DFT results

Formula; Space group; Case; expt.; Functional; Remark; Magnetization M [μB per atom]
Fe4AlGaO8; F-43m; -; -; DFT-r2SCAN; -; 1.3
FeMo2O8Rb; P-3m1; +1.5% uniaxial deformation along [1-100]; -; DFT (LDA); -; 0.1
Au3Co2Fe2; I4mm; -; -; DFT-PBEsol; -; 1.3
Al2Fe3Lu; P-62m; -; -; DFT-PBE; -; 0.8
ClCoMgP; I-4m2; -; -; DFT-PBE; not the ground state; 0.5
CoMnNi5Pt; Pmmm; under biaxial strain of -1.5% in the (001) plane; -; DFT-PBE; -; 1.0
MnNiP2S6; C2; -; -; HSE03; -; 0.3
Cr5Te8; P-3m1; +2% biaxial strain in the (0001) plane; unstrained CrTe1.6 (alloy, C2/m): saturation moment per atom 0.9231 μB (saturation magnetization); DFT-PBE; -; 1.1
MnO9Ti3Tl2; C2/m; -; -; DFT-r2SCAN; -; 0.2
FePd; Pm-3m; -; FePd (disordered fcc, Fm-3m): saturation moment per atom 1.5 μB (298 K, atomically disordered); r²SCAN+rVV10; not the ground state; 1.8
D03 GaMn3; -; -; GaMn3 (cubic D0_3, Fm-3m): saturation moment per atom 0.133 μB (film, 300 K, on V-buffered MgO, possible atomic disorder); DFT-PBE; not the ground state; 1.0
HfWTi2O8; P-4m2; +1% biaxial strain in the (110) plane; -; DFT-PBEsol; -; 0.1
GdRhZn; Pnma; -; -; PBE+U; -; 2.4
Ag2Co5Cu; P3m1; -; -; DFT (LDA); -; 1.0
Cs2MnS2; Ibam; -0.75% uniaxial deformation along [001]; -; DFT-PBEsol; -; 1.0
Ag3Co3Sn2; R3m; -; -; DFT-PBE; -; 0.3
BaMoO8P2; P-3m1; -; -; DFT-PBEsol; -; 0.2
LiFe6SnGe3; R3m; -1.6% biaxial strain in the (0001) plane; -; DFT-PBEsol; doubtful; 0.9
AgCoO2; P4/mmm; -; -; DFT-PBEsol; not the ground state; 0.8
tetragonal AsFe2; -; under biaxial strain of +1.5% in the (001) plane; -; DFT-PBEsol; -; 1.1
FeTe; -; sheet; -; DFT-HSE06; -; 1.4
HfSe4V; Pc; under biaxial strain of +1.5% in the (001) plane; -; DFT (LDA); -; 0.2
AuCu3O12V4; R-3; -; -; PBE+U; -; 0.0
CsFeS2; Immm; under biaxial strain of -1.5% in the (001) plane; -; DFT-PBE; -; 0.0
Co3Ge2S2; R-3m; -2.4% uniaxial deformation along [0001]; -; DFT-PBEsol; -; 0.1
MnBr2; C2/m; at 1 GPa; -; r²SCAN+rVV10; -; 0.0
Co2Mn3Ni7; P2/m; under biaxial strain of +0.8% in the (001) plane; -; DFT-PBEsol; -; 1.1
MnS; P63/mmc; -; -; DFT-PBEsol; -; 0.0
MnPtNi2; Pmmm; +1% uniaxial strain along [001], other dimensions held; -; DFT-PBE; -; 1.3
D022 Pd3V; -; (001) biaxial strain, ε∥ = +2.4%, ε⊥ = 0; -; revPBE; -; 0.2
O8VWZr2; Cmmm; (001) biaxial strain, ε∥ = -1.5%, ε⊥ = 0; -; DFT-HSE06; -; 0.2
AlFe; Pm-3m; -; -; AM05; -; 0.3